Calculated properties

- antifluorite Mg2C, -1.5% (001) biaxial strain: r2SCAN+D4 (remark: without LO-TO splitting) highest phonon wavenumber at q = 0 (without LO–TO splitting) 445 cm-1
- TiSn3C4 in P3m1: PET-OMAD-S (machine-learned potential) (remark: without LO-TO splitting) highest phonon wavenumber at q = 0 (without LO–TO splitting) 707 cm-1
- AgScS2 in P-4m2: r2SCAN meta-GGA (remark: without LO-TO splitting) highest phonon wavenumber at q = 0 (without LO–TO splitting) 341 cm-1
- ScPt2Si2 in I4/mmm, lattice fixed to that of ScNi2Si2: SevenNet-l3i5 (machine-learned potential) (remark: without LO-TO splitting) highest phonon wavenumber at q = 0 (without LO–TO splitting) 749 cm-1
- KIn2ClBr2 in I4/mmm: DFT (PBEsol) (remark: without LO-TO splitting) highest phonon wavenumber at q = 0 (without LO–TO splitting) 129 cm-1
- AgCuCdGeS4 in I-4: PET-MAD-S 1.6 (machine-learned potential) (remark: without LO-TO splitting) highest phonon wavenumber at q = 0 (without LO–TO splitting) 349 cm-1
- Zn2Cd2STe3 in C2: MACE-MPA-0 (machine-learned potential) (remark: without LO-TO splitting) highest phonon wavenumber at q = 0 (without LO–TO splitting) 250 cm-1
- MgCd2ZnSe4 in Pm, under an applied pressure of 2 GPa: DFT (PBEsol) (remark: without LO-TO splitting) highest phonon wavenumber at q = 0 (without LO–TO splitting) 291 cm-1
- BaLa2O4 in Fd-3m: r2SCAN meta-GGA (remark: without LO-TO splitting) highest phonon wavenumber at q = 0 (without LO–TO splitting) 488 cm-1
- InAs in I4/m: MACE-MPA-0 (machine-learned potential) (remark: without LO-TO splitting) highest phonon wavenumber at q = 0 (without LO–TO splitting) 138 cm-1; vs experiment: InAs (zinc blende, F-43m): highest zone-centre phonon = 217.3 cm⁻¹ (300 K, Raman)
- MgRuPd2 in P4/mmm: DFT (PBEsol) (remark: without LO-TO splitting) highest phonon wavenumber at q = 0 (without LO–TO splitting) 302 cm-1
- Ta3Mn3Ir3Al2Tl in Imm2, -0.75% biaxial strain in the (001) plane: PET-OMat-S (machine-learned potential) (remark: without LO-TO splitting) highest phonon wavenumber at q = 0 (without LO–TO splitting) 321 cm-1
- PdPt3 in I4/mmm, lattice fixed to that of PdCu3: DFT (PBEsol) (remark: without LO-TO splitting) highest phonon wavenumber at q = 0 (without LO–TO splitting) 325 cm-1
- Na2ThPbSeS3 in Pm: SevenNet-0 (machine-learned potential) (remark: without LO-TO splitting) highest phonon wavenumber at q = 0 (without LO–TO splitting) 263 cm-1
- MgLa2TiO6 in C2/m, +2.4% uniaxial deformation along [001]: DFT (PBEsol) (remark: without LO-TO splitting) highest phonon wavenumber at q = 0 (without LO–TO splitting) 701 cm-1; vs experiment: unstrained MgLa2TiO6 (P21/c): highest zone-centre phonon = 722.2 cm⁻¹ (powder, Raman)
- LuPd4In in F-43m, lattice fixed to that of LuCu4In: DFT (PBEsol) (remark: without LO-TO splitting) highest phonon wavenumber at q = 0 (without LO–TO splitting) 419 cm-1
- w-BN in P63mc, under +2.25% shear between [1-100] and [11-20]: r2SCAN meta-GGA (remark: without LO-TO splitting) highest phonon wavenumber at q = 0 (without LO–TO splitting) 1146 cm-1; vs experiment: unstrained BN (hexagonal, AA' stacking, P63/mmc): highest zone-centre phonon = 1366 cm⁻¹ (Raman spectroscopy)
- NbV2In3 in C2/m: HSE06 hybrid DFT (remark: without LO-TO splitting) highest phonon wavenumber at q = 0 (without LO–TO splitting) 249 cm-1
- MgZn3S2Se2 in Pm: HSE06 hybrid DFT (remark: without LO-TO splitting) highest phonon wavenumber at q = 0 (without LO–TO splitting) 345 cm-1
- Sr2Cu in Fm-3m: rev-vdW-DF2 (remark: without LO-TO splitting) highest phonon wavenumber at q = 0 (without LO–TO splitting) 121 cm-1
- BiCuSeO in P4/nmm, -1.5% (001) biaxial strain: DFT (PBEsol) (remark: without LO-TO splitting) highest phonon wavenumber at q = 0 (without LO–TO splitting) 436 cm-1
- ZrZn2Ge in P4/mmm: DFT (PBEsol) (remark: without LO-TO splitting) highest phonon wavenumber at q = 0 (without LO–TO splitting) 247 cm-1
- B19 VPt, +1.5% uniaxial deformation along [001]: r2SCAN meta-GGA (remark: without LO-TO splitting) highest phonon wavenumber at q = 0 (without LO–TO splitting) 245 cm-1
- MgRh5 in P-62m, +2% biaxial strain in the (0001) plane, other dimensions held: DFT (PBEsol) (remark: without LO-TO splitting) highest phonon wavenumber at q = 0 (without LO–TO splitting) 297 cm-1